Computed values

At the PBEsol level, intermetallic CoNi2Cu3Al6 (Pm, no. 6) shows an enthalpy of formation of -0.45 eV atom⁻¹.

According to GFN1-xTB (tight binding), Al2B6N5P3 (P3m1) has a mean atomic volume of 9.7 Å³ per atom.

According to r2SCAN, Sn5SSe3Te (I4mm) (-1% uniaxial strain along [001]) has a mean atomic volume of 28.1 Å³ per atom.

At the PBEsol level, BaAg2Si (barium silver silicide) (R3m, no. 160) shows a mean atomic volume of 24.9 Å³ per atom.

At the PBEsol level, intermetallic La3Rh2ZnGa2 (Imm2, no. 44) shows a crystallographic density Dx of 7.736 g/cm3, an average nearest-neighbor distance ⟨dNN⟩ of 2.803 Å, a lattice parameter a of 8.154 Å, a b of 12.37 Å and a cell parameter along the c axis of 7.046 Å.

At the r2SCAN level, InB2NSb2 (P3m1) shows a stiffness matrix element C33 of 223.8 GPa, a stiffness matrix element C44 of 48.22 GPa, a ν_VRH of 0.233, an aggregate compressional wave velocity VP of 5.444 km s⁻¹, a polycrystalline transverse sound velocity of 3.211 km s⁻¹ and a ΘD (elastic) of 406.9 K.

At the HSE06 level, intermetallic Pd2AuIn (P4/mmm, no. 123) shows a near-Fermi-level density of states (DOS, window half-width ≈ 0.2 eV) of 0.161 states/eV per atom and a Fermi velocity averaged over the Fermi surface of 7.545 10⁵ m/s.

At the HSE06+D3 level, C12H8AgN5O3 (C2, no. 5) (at 3 GPa) shows a mean atomic volume of 9.7 Å³ per atom. In experiments on C12H8AgN5O3 (C2) at ambient pressure, the volume is 11.46 Å³/atom (293 K, diffraction).

According to TPSS, intermetallic Mg2Ir2Ga3 (C2/m, no. 12) has a near-Fermi-level density of states (DOS, window half-width ≈ 0.2 eV) of 0.376 states/eV per atom.

At the MACE-MPA-0 (machine-learned potential) level, intermetallic Sn2CoNi9 (P4/mmm, no. 123) shows a stiffness matrix element C44 of 105.7 GPa, a ν_VRH of 0.301, an aggregate compressional wave velocity VP of 5.580 km s⁻¹, a polycrystalline transverse sound velocity of 2.979 km s⁻¹ and a ΘD (elastic) of 430.1 K.

According to PBEsol, intermetallic VAu3 (Pm-3m, no. 221) (spins up-up-down-down) has a near-Fermi-level density of states (DOS, window half-width ≈ 0.4 eV) of 1.254 states/eV per atom, a largest on-site spin moment of 2.426 μB and an energy relative to the ferromagnetically initialized solution of 150.2 meV per V atom.

At the LDA level, PtGeS (Pca21, no. 29) shows a computed energy gap of 0.72 eV.

According to r²SCAN+D3(BJ), C4H8N12O6 (P21/c, no. 14) has an average electron effective mass of 3.37 m0.

According to r²SCAN+rVV10+SOC, HfNb3C2P2 (P3m1, no. 156) has a mean atomic volume of 13.9 Å³ per atom.

According to PBEsol, fluorite-type neptunium dihydride (remark: not the ground state) has a Fermi velocity averaged over the Fermi surface of 1.367 10⁵ m/s, a spin polarization around the Fermi energy of 74.79 % and a largest on-site spin moment of 2.903 μB.

According to TM, intermetallic Mn4CoCu7Al4 (P-43m, no. 215) (remark: doubtful: it includes the strain energy of another functional's geometry) has an enthalpy of formation of -0.16 eV atom⁻¹.

According to r2SCAN, Ag2Sc2Te3Se (Pc, no. 7) has an enthalpy of formation of -0.88 eV atom⁻¹.

At the optB88-vdW level, hcp hafnium metal (remark: doubtful) shows a Fermi velocity averaged over the Fermi surface of 3.617 10⁵ m/s.

According to PET-OMAD-S (machine-learned potential), TiNbGa2As2 (titanium niobium gallium arsenide) (P4mm, no. 99) has a stiffness matrix element C44 of 48.96 GPa, a ν_VRH of 0.286, an aggregate compressional wave velocity VP of 5.260 km s⁻¹, a polycrystalline transverse sound velocity of 2.877 km s⁻¹ and a ΘD (elastic) of 375.3 K.

At the PBEsol level, Ba2LaTaO6 (barium lanthanum tantalum oxide) (R-3, no. 148) (+0.75% uniaxial strain along [1-100]) (remark: doubtful) shows an average electron effective mass of 0.74 m0.

According to PET-OMat-S (machine-learned potential), intermetallic IrCoNi2Al4 (Amm2, no. 38) has a bulk modulus B of 175 GPa.

According to HSE06+BSE, CaGeCl4 (C2/m, no. 12) has a lowest direct exciton binding energy of 0.481 eV, an energy of the lowest optically active exciton of 3.610 eV and a n_BSE(589 nm) of 2.191.

At the PET-MAD-S 1.6 (machine-learned potential) level, intermetallic Hf8Pt (I4/mmm, no. 139) (remark: without LO-TO splitting) shows a highest optical phonon frequency at Γ of 145 cm⁻¹.

At the PBEsol level, dibarium silicate (Ba2SiO4) (P21/m, no. 11) (-3.6% biaxial strain in the (100) plane, other dimensions held) (remark: doubtful: two programs disagree under PBEsol) shows an E_strain of 21.08 meV atom⁻¹.